Simulation summary

- WReS4 (space group P-6m2, hexagonal): DFT-PBE magnetic moment 0.10 Bohr magnetons per atom
- AlGa2N3 (space group Cc, monoclinic): DFT-r2SCAN (remark: doubtful: it includes the strain energy of another functional's geometry) formation energy per atom -0.93 eV per atom
- CdZnNb2S7 (space group C2), +0.75% biaxial strain in the (001) plane: DFT-PBEsol longest S–neighbour distance in the first coordination sphere 2.600 Å, strain perpendicular to the (001) plane -0.770 %
- WP2 (space group C2/m), +1.6% uniaxial strain along [010]: DFT-PBE near-Fermi-level density of states (DOS, window half-width ≈ 0.2 eV) 0.293 states/eV per atom
- Sr2PbTi3O9 (space group P4/mmm), +1% biaxial strain in the (001) plane: DFT-r2SCAN unit-cell parameter a 3.961 Å, cell length c 11.70 Å, crystallographic density D_x 6.065 g/cm3, nearest-neighbor distance averaged over all atoms 2.124 Å, min. Ti–1NN distance 1.941 Å, longest Ti–neighbour distance in the first coordination sphere 1.980 Å
- hcp Sr (space group P63/mmc): DFT-PBEsol near-Fermi-level density of states (DOS, window half-width ≈ 0.2 eV) 1.304 states/eV per atom, isotropically averaged Drude plasma energy 2.038 eV, Drude ħω_p (c-axis component) 2.283 eV, orientation-averaged ρλ product 31.90 10⁻¹⁶ Ω m², basal-plane resistivity scaling figure of merit (ρ_0λ) 43.25 10⁻¹⁶ Ω m², ρλ along the c-axis 20.92 10⁻¹⁶ Ω m²
- ordered Mg0.5Zn0.5SiO3 (space group Pmc2_1, orthorhombic): SevenNet-l3i5+D3(BJ) (machine-learned potential) (remark: without LO-TO splitting) ω_max(Γ) 796 cm^-1
- aluminium nitride (space group P-6m2, hexagonal): HSE06@PBE computed E_g (direct) 2.805 eV; vs experimental value: AlN (F-43m): smallest direct gap 5.93 eV (film, spectroscopic ellipsometry)
- Pt3PdGe4 (space group Pm, monoclinic): DFT-r2SCAN formation energy per atom -0.48 eV per atom
- ordered Ge2.5Si0.5N4 (space group Pm, monoclinic), -3.6% biaxial strain parallel to (001): DFT-HSE06 computed E_g 4.22 eV
- NaBiRu2O6 (space group R3, rhombohedral): MACE-MPA-0 (machine-learned potential) wavenumber of the lowest-lying optical phonon at the Brillouin zone centre (negative if imaginary) 106.6 cm^-1
- lithium monoarsenide (space group P4/mmm, tetragonal): DFT-PBE (remark: doubtful) mean Fermi velocity ⟨v_F⟩ 12.83 10⁵ m/s
- CoPt2Si6 (space group I4/mmm, tetragonal): DFT-PBE volume per atom 15.1 Å³ per atom
- SrMgGe (space group F-43m, cubic): DFT (LDA) wavenumber of the lowest-lying optical phonon at the Brillouin zone centre (negative if imaginary) 176.1 cm^-1
- VNbS4 (space group P-6m2, hexagonal): HSEsol computed E_g 0.00 eV
- Zr2SSe3, sheet: GFN1-xTB (tight binding) computed E_g (direct) 0.754 eV
- ordered Sc0.5Al0.5N (space group P4/mmm, tetragonal): rSCAN elastic stiffness constant C33 412.7 GPa, elastic stiffness constant C44 219.6 GPa
- vacancy-ordered double perovskite caesium hexachloroplatinate: DFT-PBEsol low-frequency dielectric constant 5.6
- Ru2RhCo (space group Pmm2), +3% biaxial strain in the (001) plane, other dimensions held: DFT-PBEsol magnetic moment 0.00 Bohr magnetons per atom
- wurtzite Si0.5Ge0.5 (space group P6_3mc, hexagonal), +3% biaxial strain parallel to (0001): DFT (LDA) (remark: without LO-TO splitting) ω_max(Γ) 377 cm^-1; vs experimental value: Si0.5Ge0.5 (diamond-type random alloy, Fd-3m): highest zone-centre phonon 490 cm⁻¹ (film, 300 K, Raman scattering)
- MnFeCoNi9 (space group P4mm): PET-OMat-S (machine-learned potential) Voigt–Reuss–Hill shear modulus 92.59 GPa, E_VRH 236.2 GPa, elastic stiffness constant C11 248.8 GPa, elastic stiffness constant C12 137.8 GPa, elastic stiffness constant C13 139.0 GPa, elastic stiffness constant C33 248.9 GPa
- In4C2Ge (space group R3m): rev-vdW-DF2 near-Fermi-level density of states (DOS, window half-width ≈ 0.2 eV) 0.317 states/eV per atom
- ZnSnO2, sheet: DFT-PBEsol formation energy per atom -1.14 eV per atom
- 6H-SiC (space group P63mc): GFN1-xTB (tight binding) orientationally averaged effective hole mass (harmonic average) 0.919 mₑ; vs experimental value: hole mass 1 m_e (6H)